Simulation summary

Calculations on AuGeTe4 (space group C2/m, #12) with MACE-MPA-0 (machine-learned potential) yield a volume of 28.2 Å³ per atom.
With PET-OMat-S+D3(BJ) (machine-learned potential), we obtain for ZrSiC2 (space group P3m1, #156) (at 2.5 GPa) (remark: without LO-TO splitting) a highest zone-center phonon frequency of 796 cm⁻¹.
With N12, we obtain for rhombohedral LaFeO3 (space group R-3c, #167) a density of states within about 0.4 eV of the Fermi level of 0.640 states/eV per atom, a spin polarisation near the Fermi level of -64.36 % and a largest spin moment on one atom of 2.118 μB. In the lab, LaFeO3 (orthorhombic perovskite, Pnma) shows an ordered moment of 3.9 μB (for Fe).
With GW (G₀W₀@PBE), we obtain for gamma-TiAl (space group P4/mmm, #123) a calculated band gap of 0.00 eV. In the lab, TiAl (phase not stated) shows a band gap of 0 eV (metallic, no gap).
Calculations on Cs2Be2Br3Cl3 (space group P1) with AM05 (remark: doubtful) yield a hole mass (harmonic mean over directions) of 4.515 m_e.
With PBEsol, we obtain for LaPdIrGe2 (space group I-4m2, #119) a volume of 18.6 Å³ per atom.
Calculations on Cu2CdPbTe4 (space group I-42m, #121) with MACE-MPA-0 (machine-learned potential) yield a formation energy of -0.19 eV per atom.
With WC, we obtain for AgAuSn (space group I4mm, #107) (remark: doubtful: it includes the strain energy of another functional's geometry) a formation energy of -0.09 eV per atom.
With r2SCAN, we obtain for La2Ti2O7 (space group C2/m) a volume of 16.5 Å³ per atom. Experimentally, La2Ti2O7 (P21) has a volume of 12.65 Å³/atom (diffraction).
Calculations on ordered In0.5Ga0.5P0.5Sb0.5 (space group P21/m, #11) with r2SCAN (remark: without LO-TO splitting) yield a highest zone-center phonon frequency of 326 cm⁻¹.
Calculations on La3SnO (space group Pm-3m, #221) ((001) biaxial strain, ε = -0.8%) with r2SCAN yield a lowest optical phonon at the zone centre (negative if imaginary) of 96.53 cm⁻¹.
Calculations on WVS3Se (space group P3m1, #156) ((0001) biaxial strain, ε = +0.5%) with HSE06+D3(BJ) yield a density of states within about 0.2 eV of the Fermi level of 0.059 states/eV per atom, a spin polarisation near the Fermi level of 58.71 %, a largest spin moment on one atom of 1.081 μB, an energy relative to the unstrained cell of 0.571 meV/atom and a mean in-plane stress, positive in tension of 0.971 GPa.
Calculations on NbW3 (space group Immm) (at 4 GPa) with optB86b-vdW yield a volume of 16.1 Å³ per atom.
Calculations on AgInGe2O6 (space group R3, #146) with PBEsol yield an elastic constant C33 of 237.9 GPa, an elastic constant C44 of 67.00 GPa, a Poisson's ratio (Hill average) of 0.293, a longitudinal speed of sound in a polycrystal of 6.118 km/s, a transverse speed of sound in a polycrystal of 3.308 km/s and an elastic Debye temperature of 500.8 K.
With r2SCAN, we obtain for Mg3Cd5S8 (space group R3m) a volume of 24.4 Å³ per atom.
With HSE06, we obtain for Ca2O5I (space group C2, #5) a volume of 16.0 Å³ per atom.
With LDA, we obtain for Cu (space group Fm-3m, #225) ((110) biaxial strain, ε = +1.5%) a density of states within about 0.2 eV of the Fermi level of 0.289 states/eV per atom, a mean Fermi velocity of 11.15 10⁵ m/s, a Drude plasma energy (mean over directions) of 9.242 eV, a resistivity times mean free path, ρλ (mean over directions) of 6.456 10⁻¹⁶ Ω m², an energy relative to the unstrained cell of 4.618 meV/atom and a mean in-plane stress, positive in tension of 4.555 GPa. As measured, unstrained Cu (Fm-3m) has a plasma energy of 8.88 eV (Drude fit to measured dielectric function).
Calculations on BaPtO3 (space group P63mc) with LDA (remark: doubtful: it includes the strain energy of another functional's geometry) yield a formation energy of -1.89 eV per atom.
With HSE06, we obtain for Ba2CaB2S6 (space group C2/m, #12) a mean distance from S to its nearest neighbour of 1.814 Å.
Calculations on TiAs2O6F2 (space group P-3, #147) with evGW0@r2SCAN yield a calculated band gap of 6.14 eV.
Calculations on CaPbMo2O8 (space group I-4, #82) with PBEsol yield a mean electronic relative permittivity of 4.806, a mean lattice thermal conductivity at 300 K of 1.488 W/(m K), a lattice thermal conductivity across the c axis at 300 K of 1.533 W/(m K), a lattice thermal conductivity along the c axis at 300 K of 1.400 W/(m K), a mean lattice thermal conductivity at 300 K with a single isotope of each element of 1.492 W/(m K) and a long-wavelength refractive index (mean over directions) of 2.192.
Calculations on zircon (ZrSiO4) with r2SCAN+D3(BJ) yield a calculated smallest direct gap of 5.512 eV.
With rSCAN, we obtain for ordered Hg0.5Mg0.5S0.25Te0.5Se0.25 (space group Amm2, #38) (at the lattice parameters of Cd2Mg2STe2Se) a calculated band gap of 0.75 eV.
With PBEsol, we obtain for L12 VIr3 a volume of 13.7 Å³ per atom. Experiment gives VIr3 (Pm-3m) a volume of 13.83 Å³/atom (diffraction).
With PET-MAD-S 1.6 (machine-learned potential), we obtain for Ta2W3Ti2 (space group R-3m, #166) a bulk modulus of 175 GPa.
With r2SCAN, we obtain for SrHfV2O8 (space group C2/m, #12) (uniaxial [001] strain of +1.5%, laterally clamped) (remark: without LO-TO splitting) a highest zone-center phonon frequency of 970 cm⁻¹.
With LDA, we obtain for ordered BaHf0.5Ti0.5RhAs2 (space group C222, #21) a density of states within about 0.2 eV of the Fermi level of 0.417 states/eV per atom.
Calculations on ordered Na0.5Li1.5Te (space group P-4m2, #115) with TASK (remark: doubtful) yield a mean electron effective mass of 0.38 electron masses.
With r2SCAN, we obtain for In2GaAsSb2 (space group P3m1, #156) ((0001) biaxial strain, ε = -0.75%) a lowest optical phonon at the zone centre (negative if imaginary) of 25.33 cm⁻¹.
Calculations on Sr2Bi2O7 (space group Imma, #74) with rev-vdW-DF2 yield a calculated smallest direct gap of 0.652 eV.
Calculations on CaCu2SiP (space group I4mm, #107) with optB88-vdW yield a density of states within about 0.2 eV of the Fermi level of 0.209 states/eV per atom.
Calculations on In2GaBSb4 (space group Pmm2, #25) with r2SCAN yield a density of states within about 0.2 eV of the Fermi level of 0.031 states/eV per atom.